First-principles data

DFT (LDA) predicts that RuIrO4 (100) (space group P-42_1m) (8.9 Å thick layer) has an electron work function of 5.85 eV.
DFT (r2SCAN) predicts that 3R-calcium disilicide (10-11) (space group R-3m) (6.5 Å thick layer) has a calculated Eg of 0.00 eV. When bulk CaSi2 (3-layer polytype, R-3m) is measured, the band gap is 0 eV (metallic, no gap).
DFT (PBEsol) predicts that TiNbN2 (space group I4_1/amd) has a volume of 9.9 Å³ per atom.
DFT (r2SCAN) gives CrSi2-type tantalum digermanide (0001) (11.3 Å thick layer) (remark: doubtful: it includes the strain energy of another functional's geometry) a γ_surf of 1.88 J/m2.